First-principles data

| Crystal | Symmetry | Case | Functional | Remark | Result | expt. |
|---|---|---|---|---|---|---|
| Zn2GeP2Se | I-4m2 | temperature: 300, mass of: P, mass: 79.0 | Boltzmann equation in PET-MAD, on a structure that the potential relaxed and DFT didn't, with P's mass set to 79 | - | proportion of lattice thermal conductivity due to intermode tunnelling at 300 K (Boltzmann transport, ML interatomic potential, modified mass for one element) 0.48 %; four-phonon scattering fraction for heat-carrying phonons at 300 K (BTE, MLIP, one element's mass changed) 9.8 %; κ-weighted median phonon MFP at 300 K with mass substitution on one element (Boltzmann transport, ML force field) 165.6 nm; phonon BTE thermal conductivity in the a direction at 300 K from an ML potential with a modified mass for one atomic species 23.99 W/(m·K); b-axis lattice thermal conductivity κ_lat at 300 K with mass substitution on one element (machine-learned interatomic potential, phonon BTE) 23.99 W/(m·K); phonon thermal conductivity in the c direction at 300 K from the Boltzmann transport equation using a machine-learned interatomic potential, with one element's mass altered 15.20 W/(m·K) | - |
| Be5PoTe4 | R3m | - | r²SCAN+rVV10 | - | bulk modulus K 59 GPa | - |
| Cu2Cd Laves phase | P63/mmc | - | DFT-r2SCAN | - | G-modulus 32.7 GPa; E 89.9 GPa | - |
| HgCdTe2 | I-42d | temperature: 300 | DFT-r2SCAN | - | lattice thermal conductivity κ_L in the c direction at 300 K from the phonon BTE with the r2SCAN functional 0.91 W/(m·K) | - |
| LiAl3 | R-3m | - | DFT-PBEsol | - | density ρ 2.23 g/cm^3; formation energy ΔE_cp relative to the most competing phases 60 meV per atom; density of states at the Fermi level 0.37 per eV per atom | - |
| YAGG (Al2Ga3Y3O12) | - | - | DFT-HSE06 | - | calculated VBM–CBM gap 5.74 eV | - |
| Be4ZnSe5 | R3m | - | DFT-r2SCAN | - | density ρ 4.51 g/cm^3; formation energy ΔE_cp relative to the most competing phases 28 meV per atom; cohesion energy 3.82 eV per atom | - |
| tin(IV) pyrophosphate | P63/m | - | DFT-HSE06 | - | calculated minimum direct energy gap 6.28 eV; density ρ 3.45 g/cm^3; formation energy ΔE_cp relative to the most competing phases -84 meV per atom | - |
| Zn2SbI | I-42d | - | DFT-r2SCAN | - | G-modulus 15 GPa; E 38 GPa | - |
| Aurivillius-phase strontium bismuth tantalate | Cmc21 | - | Boltzmann equation in the hybrid HSE06 | - | HSE06 BTE fraction of phonon thermal conductivity arising from intermode tunneling at 300 K 39.83 %; lattice thermal conductivity anisotropy ratio κ_max/κ_min at 300 K (BTE, HSE06) 2.34; lowest directional lattice thermal conductivity at 300 K from the Boltzmann transport equation with HSE06 0.95 W/(m·K); average fractional linewidth Γ/ω at T = 300 K from the HSE06 phonon BTE 4.53 %; average lattice thermal conductivity at 300 K (HSE06) 1.8 W/(m·K) | - |
| Ga3Lu | Pm-3m | - | linear response in r²SCAN | - | electron-phonon mass enhancement parameter λ at the r2SCAN level 0.61 | electron–phonon coupling constant 0.55 (cubic AuCu3-type, single crystal, by McMillan's formula, specific heat with McMillan inversion) |
| normal spinel magnesium orthostannate | - | bands: hse06, direction: fastest, kelvin: 300, field: 100, length: 50 | ensemble Monte Carlo (on r²SCAN's valleys corrected by HSE06) | - | peak electron drift velocity 2.34 10⁷ cm/s; electric field to reach 90% of the maximum electron drift velocity 410 kV/cm; drift velocity of electrons in an electric field of 100 kV/cm 1.18 10⁷ cm/s; average carrier energy for electrons under a 100 kV/cm applied field 0.057 eV; average electron velocity over the first 50 nm at 100 kV/cm 1.11 10⁷ cm/s; MC-simulated electron mobility μ_n along the applied field 240 cm²/Vs | - |
| hafnium tungstate | C2/c | - | r²SCANh | - | calculated VBM–CBM gap 4.51 eV | - |
| Ta2Cu4Ag2TeSe7 | Cm | - | r²SCAN+rVV10 | - | heat of formation -0.50 eV per atom | - |
| Ir5Al3Mn2Be2Se16 | P2/m | (101) slab | DFT-r2SCAN | may be polar | surface formation energy 0.72 J m-2 | - |
| Mg3NiO4 | Pm-3m | temperature: 300, grain: 20 | Boltzmann equation in PET-OMat, on a structure that the potential relaxed and DFT didn't | - | proportion of lattice thermal conductivity due to interband phonon tunnelling at 300 K (Boltzmann transport, machine-learned interatomic potential) 2.21 %; relative contribution of four-phonon processes to the scattering of heat-carrying modes at 300 K, from the Boltzmann transport equation with a machine-learned potential 6.9 %; phonon mean free path at 50% cumulative lattice thermal conductivity at 300 K (BTE, machine-learning potential) 98.8 nm; κ_L along a at 300 K (MLIP, BTE) 27.03 W/(m·K); lattice contribution to the thermal conductivity along b at 300 K (Boltzmann transport, ML interatomic potential) 27.03 W/(m·K); lattice thermal conductivity κ_L in the c direction at 300 K from the phonon BTE with a machine learning interatomic potential 27.03 W/(m·K) | - |